Zr₂Hf₃C₄N (R3m) by SevenNet-l3i5 (machine-learned potential) -> lowest optical phonon at the zone centre (negative if imaginary) 76.80 cm⁻¹
cubic Cs3AlF6 (Fm-3m), -0.5% uniaxial strain along [110] by PBEsol -> lowest optical phonon at the zone centre (negative if imaginary) -47.86 cm⁻¹, mean electronic relative permittivity 2.334, long-wavelength refractive index (mean over directions) 1.528
ordered Hf₀.₅Zr₀.₅N (P4/mmm), +0.8% (001) biaxial strain by PET-MAD-S 1.6 (machine-learned potential) -> lowest optical phonon at the zone centre (negative if imaginary) 146.2 cm⁻¹
HfTa2NbC4 (I4/mmm) by PET-MAD-S 1.6 (machine-learned potential) -> lowest optical phonon at the zone centre (negative if imaginary) 108.5 cm⁻¹
3R-MoS2 (R3m), +3.6% uniaxial strain along [11-20] by PBE+D3(BJ) -> lowest optical phonon at the zone centre (negative if imaginary) 280.6 cm⁻¹
ordered In₀.₅Ga₀.₂₅Al₀.₂₅As (Pmm2), at the lattice parameters of In₂GaAlSb₄ by PBEsol -> lowest optical phonon at the zone centre (negative if imaginary) 54.76 cm⁻¹
cubic Li3Bi (Fm-3m), -2.25% uniaxial strain along [111] by r²SCAN -> lowest optical phonon at the zone centre (negative if imaginary) 156.6 cm⁻¹
ordered Sn₀.₅Ge₀.₅O₂ (I4̄m2), +2.4% strain along [001], no Poisson relaxation by r²SCAN -> lowest optical phonon at the zone centre (negative if imaginary) 149.0 cm⁻¹
Cr₃Al₄C₆ (R3̄m) by PET-OMat-S (machine-learned potential) -> lowest optical phonon at the zone centre (negative if imaginary) 97.63 cm⁻¹
ZrGeSi₂O₈ (Pm) by PET-OMAD-S (machine-learned potential) -> lowest optical phonon at the zone centre (negative if imaginary) 141.4 cm⁻¹
ordered In₀.₂₅Ga₀.₇₅P (R3m), +3% (0001) biaxial strain, out-of-plane dimension fixed by PBEsol -> lowest optical phonon at the zone centre (negative if imaginary) 53.07 cm⁻¹
ordered InSe₀.₅S₀.₅ (Pm), -1% [100] uniaxial strain by PBE+D3(BJ) -> lowest optical phonon at the zone centre (negative if imaginary) 40.10 cm⁻¹
MgAs₂O₆ (P4₂/mnm) by MACE-MPA-0 (machine-learned potential) -> lowest optical phonon at the zone centre (negative if imaginary) 113.0 cm⁻¹
TaScSr₂O₆ (C2/c), +0.5% (001) biaxial strain by PBEsol -> lowest optical phonon at the zone centre (negative if imaginary) -59.12 cm⁻¹
ordered Mg₀.₅Zn₀.₅O (Cmmm), +1.6% (001) biaxial strain, out-of-plane dimension fixed by PBE -> lowest optical phonon at the zone centre (negative if imaginary) 78.04 cm⁻¹
ordered Cd₀.₅Hg₀.₅Te (P3m1), -3% [112̄0] uniaxial strain by Stillinger-Weber (force field) -> lowest optical phonon at the zone centre (negative if imaginary) 44.81 cm⁻¹
3C-carborundum, +3% (111) biaxial strain by PBEsol -> lowest optical phonon at the zone centre (negative if imaginary) 726.8 cm⁻¹, mean electronic relative permittivity 7.224, long-wavelength refractive index (mean over directions) 2.688, birefringence (extraordinary less ordinary index) -0.054; vs lab value: unstrained SiC (3C (beta, cubic zinc blende), F-43m): electronic permittivity = 6.49 (visible/NIR optical measurements); unstrained SiC (cubic, F-43m): refractive index = 2.65 (at 589 nm); unstrained SiC (hexagonal (synthetic moissanite), P63mc): size of the birefringence = 0.043 (single crystal, at 589 nm)
Pb₂ScPTe₆ (Fm3̄m) by PET-MAD-S 1.6 (machine-learned potential) -> lowest optical phonon at the zone centre (negative if imaginary) -91.36 cm⁻¹
dibismuth tritelluride, two-dimensional structure, in-plane εxx = εyy = +0.75% by PBE -> lowest optical phonon at the zone centre (negative if imaginary) 35.28 cm⁻¹
ordered Sr₀.₅Ba₀.₅HfO₃ (Fm3̄m) by PBEsol -> lowest optical phonon at the zone centre (negative if imaginary) -131.4 cm⁻¹
ordered GaP₀.₈As₀.₂ (R3m) by GFN1-xTB (tight binding) -> lowest optical phonon at the zone centre (negative if imaginary) 44.94 cm⁻¹
Sn₂MoTaS₈ (Pmm2) by rev-vdW-DF2 (remark: doubtful: it relaxed to a cell whose proportions differ from the given one's by over 8%) -> lowest optical phonon at the zone centre (negative if imaginary) -41.23 cm⁻¹
In2TeSe, sheet, +1.5% biaxial strain in its plane by r²SCAN+SOC -> lowest optical phonon at the zone centre (negative if imaginary) 35.27 cm⁻¹
BiSbSe₃ (R3m) by PET-OMat-S+D3(BJ) (machine-learned potential) -> lowest optical phonon at the zone centre (negative if imaginary) 47.78 cm⁻¹
ZnHgMgTe₃ (P3m1), -3% (0001) biaxial strain by MACE-MPA-0 (machine-learned potential) -> lowest optical phonon at the zone centre (negative if imaginary) 22.99 cm⁻¹
CuAu-I-type GaAs₀.₅Sb₀.₅, +2.4% (001) biaxial strain, out-of-plane dimension fixed by MACE-MPA-0 (machine-learned potential) -> lowest optical phonon at the zone centre (negative if imaginary) 68.53 cm⁻¹
In₂Zn₂CdO₆ (R3m) by SevenNet-0 (machine-learned potential) -> lowest optical phonon at the zone centre (negative if imaginary) 41.96 cm⁻¹
Bi₃Al₂In (P3m1) by PET-OMat-S (machine-learned potential) -> lowest optical phonon at the zone centre (negative if imaginary) 21.49 cm⁻¹
quartz (silicon(IV) oxide) (P3₁21), -2% (0001) biaxial strain by non-SCC DFTB (tight binding) -> lowest optical phonon at the zone centre (negative if imaginary) 120.2 cm⁻¹
Mn₂CrTe₃ (C2/m) by MACE-MPA-0 (machine-learned potential) -> lowest optical phonon at the zone centre (negative if imaginary) 42.92 cm⁻¹
BC8 elemental silicon by r²SCAN -> lowest optical phonon at the zone centre (negative if imaginary) 175.0 cm⁻¹
CaPb3I8, sheet, +0.75% biaxial strain in its plane by PET-MAD-S 1.6 (machine-learned potential) -> lowest optical phonon at the zone centre (negative if imaginary) 25.45 cm⁻¹